ordered Hf0.5Zr1.5WN3 in P-3m1, No. 164 was studied in MACE-MPA-0 (machine-learned potential), where its B_0 equals 258 GPa. Experimentally, Rh (Fm-3m) has a bulk modulus of 280 GPa (fcc, 298 K, annealed). Within DFT-PBEsol, rhodium metal in Fm-3m, No. 225 is found to have a B_0 of 297 GPa. ordered InP0.4As0.4Sb0.2 in Imm2, No. 44 was studied in DFT-PBEsol, where its B_0 equals 56 GPa. ordered CuIn0.5Ga0.5O2 in P-3m1, No. 164 (using the Cu2InAlO4 cell parameters) was studied in MACE-MPA-0 (machine-learned potential), where its B_0 equals 147 GPa. Within DFT (LDA), cubic rubidium lead triiodide is found to have a B_0 of 20 GPa. ordered Hg0.5Cd0.5Se0.25S0.25Te0.5 in Pmm2, No. 25 was studied in PET-OMAD-S (machine-learned potential), where its B_0 equals 46 GPa. Experiment gives CaO (Fm-3m) a bulk modulus of 111 GPa (halite, static compression). rock-salt quicklime was studied in DFT-r2SCAN, where its B_0 equals 117 GPa. Within vdW-DF, HgAs2O6 in P-31m, No. 162 is found to have a B_0 of 109 GPa. ordered GeS0.5Se0.5 in Pmn21, No. 31 was studied in DFT (LDA), where its B_0 equals 41 GPa. CDA in P21, No. 4 was studied in MACE-MPA-0 (machine-learned potential), where its B_0 equals 16 GPa. Within MACE-MPA-0 (machine-learned potential), Ba2ZrNbO6 in P4/mmm, No. 123 is found to have a B_0 of 151 GPa. GaSb3Se2Te4 in Pm was studied in PET-OMat-S+D3(BJ) (machine-learned potential), where its B_0 equals 41 GPa. In the lab, Ta (Im-3m) shows a bulk modulus of 196 GPa (single crystal, 298 K, ultrasonic pulse superposition). Ta in Im-3m was studied in SevenNet-l3i5 (machine-learned potential), where its B_0 equals 197 GPa. Within DFT-PBEsol, Ga3PAs2 in Imm2 (on the lattice of In3PAs2) is found to have a B_0 of 20 GPa. Mg4Ta2Se9 in P-3c1, No. 165 was studied in SevenNet-0 (machine-learned potential), where its B_0 equals 51 GPa. In experiments on Ge (diamond, Fd-3m), the bulk modulus is 75 GPa (single crystal, adiabatic). simple cubic germanium was studied in rSCAN (remark: doubtful: the k-mesh, or the interpolation on it, may be too coarse), where its B_0 equals 78 GPa. Within rigid-ion Morse (force field), titanium orthosilicate in Cmmm, No. 65 is found to have a B_0 of 268 GPa. ordered Mg0.75Cd0.25 in Pm-3m, No. 221 was studied in CHGNet 0.3.0 (machine-learned potential), where its B_0 equals 35 GPa. Within EAM (force field), Fe2Co3Ni3 in P4mm is found to have a B_0 of 160 GPa. Within DFT-PBEsol, NbGa2 in P6/mmm is found to have a B_0 of 145 GPa. SnGe4C in C2 was studied in SevenNet-l3i5 (machine-learned potential), where its B_0 equals 32 GPa. Measurements on TaB2 (AlB2-type hexagonal, P6/mmm) find a bulk modulus of 336.3 GPa (powder, equation of state from high-pressure X-ray diffraction). tantalum diboride in P63/mmc, No. 194 was studied in MACE-MPA-0 (machine-learned potential), where its B_0 equals 338 GPa. FeCo3B4 in Cm, No. 8 was studied in MACE-MPA-0 (machine-learned potential), where its B_0 equals 246 GPa. HfSSe in C2/m was studied in PBE+D3(BJ), where its B_0 equals 37 GPa.